First-principles data

## CaEuO2 (R-3m)
r2SCAN+rVV10 results
remark: the magnetic order is undecided
site magnetic moment (max.): 6.62 Bohr magnetons
magnetization: 0.00 T
absolute value of the spin polarization at EF: 0.0 %
ferromagnetic stabilization energy relative to the lowest competing magnetic order: -1 meV per magnetic atom

## LiCuFe2TeS3 (P2221)
r²SCAN results
site magnetic moment (max.): 3.44 Bohr magnetons
magnetization: 0.00 T
ferromagnetic stabilization energy relative to the lowest competing magnetic order: -368.3 meV per magnetic atom

## CrNbO4 (chromium niobate) (Pnc2)
r2SCAN+rVV10 results
site magnetic moment (max.): 2.39 Bohr magnetons
magnetization: 0.55 T
ferromagnetic stabilization energy relative to the lowest competing magnetic order: 2.8 meV per magnetic atom

## Cs3Cu4O8 (P-1)
r²SCAN results
site magnetic moment (max.): 0.09 Bohr magnetons
magnetization: 0.04 T
absolute value of the spin polarization at EF: 100 %
ferromagnetic stabilization energy relative to the lowest competing magnetic order: 13 meV per magnetic atom

## Mn3OF5 (C2/m)
r2SCAN+U results
site magnetic moment (max.): 4.25 Bohr magnetons
magnetization: 0.00 T
ferromagnetic stabilization energy relative to the lowest competing magnetic order: -13 meV per magnetic atom

## VS2Br2 (C2/m)
r2SCAN+rVV10 results
site magnetic moment (max.): 1.07 Bohr magnetons
magnetization: 0.00 T
ferromagnetic stabilization energy relative to the lowest competing magnetic order: -124 meV per magnetic atom

## dolomite-type LuCr(BO3)2
PBE results
site magnetic moment (max.): 2.44 Bohr magnetons
magnetization: 0.00 T
ferromagnetic stabilization energy relative to the lowest competing magnetic order: 0.0 meV per magnetic atom

## Cu2GeO4 (P4/nmm)
r²SCAN results
site magnetic moment (max.): 0.61 Bohr magnetons
magnetization: 0.00 T
ferromagnetic stabilization energy relative to the lowest competing magnetic order: -63.2 meV per magnetic atom
measured: Cu2GeO4 (I41/amd): ordered moment 0.89 μB (for Cu, 2 K, neutron powder diffraction)

## Sr2CuTiO5 (P4/mmm)
r²SCAN results
site magnetic moment (max.): 0.61 Bohr magnetons
magnetization: 0.00 T
ferromagnetic stabilization energy relative to the lowest competing magnetic order: -33 meV per magnetic atom

## CuMnO2 (C2/m)
PBE results
site magnetic moment (max.): 3.11 Bohr magnetons
magnetization: 0.00 T
ferromagnetic stabilization energy relative to the lowest competing magnetic order: -83 meV per magnetic atom
measured: ordered moment 3.03 μB (for Mn, 4 K, neutron powder diffraction)

## NiPtF6 (R-3)
PBE results
site magnetic moment (max.): 1.61 Bohr magnetons
magnetization: 0.23 T
ferromagnetic stabilization energy relative to the lowest competing magnetic order: 4 meV per magnetic atom
measured: saturation moment per atom 0.136 μB (LiSbF6 type, 4.2 K, magnetization vs 1/H)

## Cs5GdTe4 (I-4)
PBE results
site magnetic moment (max.): 6.96 Bohr magnetons
magnetization: 0.14 T
ferromagnetic stabilization energy relative to the lowest competing magnetic order: 0.0 meV per magnetic atom

## AgWF8 (P4/nmm)
r2SCAN+U results
site magnetic moment (max.): 0.35 Bohr magnetons
magnetization: 0.00 T
ferromagnetic stabilization energy relative to the lowest competing magnetic order: -26 meV per magnetic atom

## Sr2La2Fe4O11 (Amm2)
r²SCAN results
site magnetic moment (max.): 3.71 Bohr magnetons
magnetization: 0.00 T
ferromagnetic stabilization energy relative to the lowest competing magnetic order: -364 meV per magnetic atom

## GdCoIr2B2 (P6/mmm)
r²SCAN results
site magnetic moment (max.): 7.17 Bohr magnetons
magnetization: 1.05 T
absolute value of the spin polarization at EF: 21 %

## Mn2V3O8 (R-3)
r2SCAN+U results
site magnetic moment (max.): 3.96 Bohr magnetons
magnetization: 0.00 T
ferromagnetic stabilization energy relative to the lowest competing magnetic order: -10.4 meV per magnetic atom